Computed values

TPSS run on Li2TiO3 (Cmmm) finished: volume per atom = 9.3 Å³/atom [measured: Li2TiO3 (C2/c): volume 8.86 Å³/atom (diffraction)]
r²SCAN run on Sr4GeS5 (I4), at 1 GPa finished: volume per atom = 26.1 Å³/atom
PBEsol run on Cd3Zn2Te5 (R3m) finished: C13 = 29.16 GPa, C33 = 79.16 GPa, C44 = 14.52 GPa, Hill-averaged Poisson ratio = 0.331, longitudinal sound velocity v_l (polycrystalline) = 3.378 km s⁻¹, polycrystalline shear wave velocity = 1.700 km s⁻¹
r²SCAN run on AuNiP (P4/nmm) finished: E_f = -0.06 eV/atom